First-principles data

crystal, space group, system, method, atomic volume [Å^3/atom], measured
SnAgSb, F4̄3m, uniaxial strain ε = +1.5% along [001], r²SCAN+rVV10, 26.0, -
CuSbSiTe₄, I4̄, -, DFT (LDA), 31.2, -
Sn₇Ge₄Si, P3m1, +0.8% (0001) biaxial strain, DFT-r2SCAN, 30.1, -
wurtzite BeS, P63mc, at 1.5 GPa, AM05, 14.0, -
GeSi₇, Pmm2, uniaxial strain ε = +3% along [001], GAM, 20.7, -
orthorhombic CuSrO₂, -, -, PET-OMAD-S (machine-learned potential), 14.0, -
B2NP, P-4m2, -, GFN1-xTB (tight binding), 8.8, -
hafnium zirconate (HfZrO₄), P4̄m2, under 10 GPa, PET-MAD-S 1.6 (machine-learned potential), 10.7, -
Ti₄PAsBiSb, P2/m, -1.5% (001) biaxial strain, DFT-PBEsol, 18.4, -
Hg₂Cd₃MgTe₆, P3m1, -, DFT (LDA), 33.6, -
AlPd, R3̄m, -, TM, 14.1, -
Zn₃CdSe₃Te, Cm, uniaxial strain ε = +3% along [001], DFT-r2SCAN, 26.0, -
AlCa₂GeP, P2₁/m, -, PET-OMAD-S (machine-learned potential), 23.2, -
Ag₂Ba₂AsP, P6̄m2, -, DFT-r2SCAN, 27.0, -
Mg₄RbSb₃, P4/mmm, -, PET-OMat-S (machine-learned potential), 32.0, -
CuIr₃, P4/mmm, -, DFT (LDA), 13.2, -
Zn₄SrSi₃, P4/mmm, -, DFT-r2SCAN, 18.1, -
Cu₅Co, P2/m, -, DFT-r2SCAN, 11.5, -
Au2AgZn, Fm-3m, at 16 GPa, DFT-HSE06, 15.2, -
Al₄W₂Nb₃Ti₃, I4/mmm, -, MACE-MPA-0 (machine-learned potential), 16.6, -
D019 Ir₃Mo, -, +1.5% (0001) biaxial strain, DFT-PBEsol, 14.5, unstrained Ir3Mo (P63/mmc): volume 14.29 Å³/atom (diffraction)
Zn₂MgO₃, I4/mmm, +0.75% (001) biaxial strain, LAK, 9.9, -
Al₅Zn₃Sr₂, P4̄m2, -, GAM, 20.3, -
W₂InCsO₈, P3̄m1, -1% (101̄0) biaxial strain, DFT-r2SCAN, 20.1, -